1. CdGe4Te5 (No. 139), constrained to the CdSn4Te5 lattice: PET-OMat-S (machine-learned potential) (remark: without LO-TO splitting) highest-frequency Γ mode without LO–TO splitting 155 1/cm
2. Li4OBr2 (No. 139), +0.75% strain applied along the [110] axis: DFT-HSE06 calculated lowest direct bandgap 6.171 eV, total energy per atom referenced to zero strain 0.164 meV/atom, σ_uniaxial (tensile > 0) 0.458 GPa
3. FeCo4Pd (No. 156), constrained to the FeCo4Ni lattice: DFT-HSE06 DOS near EF (about ±0.2 eV) 0.471 states/eV per atom, spin polarisation of the electronic states near the Fermi level -51.86 %, largest on-site spin moment 3.105 μ_B
4. ScIn2N3 (No. 44): DFT-r2SCAN ΔHf -0.70 eV per atom
5. Na2RuI6 (No. 148): rVV10 Voigt–Reuss–Hill shear modulus 7.57 GPa, aggregate Young's modulus Y (VRH) 20.02 GPa, c11 29.66 GPa, c12 14.45 GPa, c13 13.28 GPa, c33 27.90 GPa
6. Al2Sn4O11 (No. 2): optB88-vdW calculated bandgap energy 1.35 eV
7. LiRuF6 (No. 149), (11-20) plane strained biaxially by +1%: DFT-HSE06 (remark: without LO-TO splitting) highest-frequency Γ mode without LO–TO splitting 673 1/cm
8. tungsten sulfide tetrachloride (No. 2), at 2 gigapascals: rVV10 average volume per atom 23.3 Å³/atom [observed: WSCl4 (P-1) at ambient pressure: volume = 26.27 Å³/atom (diffraction)]
9. Mo4Cu (I4/m): DFT-r2SCAN average volume per atom 15.0 Å³/atom
10. ordered Ga0.5Al0.5P (No. 12), at 0.5 gigapascals: DFT-r2SCAN maximum first-shell bond length around gallium 2.508 Å, relative change in volume ΔV/V0 -0.611 %
11. ordered In0.375Ga0.625P0.25As0.75 (No. 160), shear strain of +2.4% between the [1-100] and [0001] directions: DFT-r2SCAN total energy per atom referenced to zero strain 1.468 meV/atom, shear stress component 0.804 GPa
12. LiCa2PSe (No. 123), (001) plane strained biaxially by -3%: DFT-PBEsol (remark: doubtful) mean clamped-ion dielectric constant 7.296, direction-averaged n(0) 2.701
13. PoAlGaO4 (I-4m2): r2SCAN+D4 (remark: without LO-TO splitting) highest-frequency Γ mode without LO–TO splitting 823 1/cm
14. La2YScO8 (No. 8): MACE-MPA-0+D3(BJ) (machine-learned potential) average volume per atom 13.6 Å³/atom
15. K2SnZn2Te4 (C2/m): DFT-r2SCAN min. optical phonon freq. at Γ (imag. as negative) 41.06 1/cm
16. ordered Zr0.25Ti0.75S2 (No. 166): GFN1-xTB (tight binding) incompressibility 29 GPa
17. L12 TiIr3: DFT-HSE06 DOS near EF (about ±0.2 eV) 0.486 states/eV per atom, average electron speed at the Fermi level 5.732 10⁵ m/s
18. LiLuC (No. 216), constrained to the LiScC lattice: DFT-PBEsol calculated lowest direct bandgap 0.612 eV
19. CaCuPN (No. 129): DFT (LDA) DOS near EF (about ±0.2 eV) 0.177 states/eV per atom
20. FeCu4S4 (No. 121), +2% strain applied along the [001] axis: HISS total magnetic moment per atom 0.44 μB/atom
21. MnAlF5 (No. 71), +2.4% biaxial strain in (100), no Poisson relaxation: mTASK total magnetic moment per atom 0.71 μB/atom
22. TaCu3Zn2 (No. 123): HISS DOS near EF (about ±0.4 eV) 0.317 states/eV per atom
23. ordered Mg0.4Zn0.6S0.8Te0.2 (No. 160): DFT-r2SCAN min. optical phonon freq. at Γ (imag. as negative) 30.37 1/cm
24. HgCd2Sn2Te5 (No. 44): DFT-HSE06 average volume per atom 29.5 Å³/atom
25. LaCo2Si2 (No. 139), constrained to the LaOs2Si2 lattice: PBEsol+SOC DOS near EF (about ±0.2 eV) 0.761 states/eV per atom, largest on-site spin moment 0.651 μ_B, max. abs. orbital moment on a single atom 0.033 μ_B
26. ordered In0.4Ga0.6As0.4Sb0.6 (No. 160), (10-10) plane strained biaxially by +1%: DFT-HSE06 average volume per atom 29.3 Å³/atom
27. ZrNiGe (No. 129): rSCAN ΔHf -0.80 eV per atom
28. LaAuAl3 (I4mm): DFT-HSE06 (remark: doubtful: it includes the strain energy of another functional's geometry) ΔHf -0.74 eV per atom
29. ordered InSiTe0.5S2.5 (No. 8): DD-RSH-CAM calculated bandgap energy 2.18 eV
30. cubic gallium monoarsenide: BLYP average volume per atom 25.5 Å³/atom [observed: volume = 22.59 Å³/atom (diffraction)]
31. ordered Zr0.5Ti2.5ZnIn2 (No. 107): BEEF-vdW ΔHf -0.14 eV per atom
32. Sc4AsP2Te (No. 65): MACE-MPA-0 (machine-learned potential) average volume per atom 20.9 Å³/atom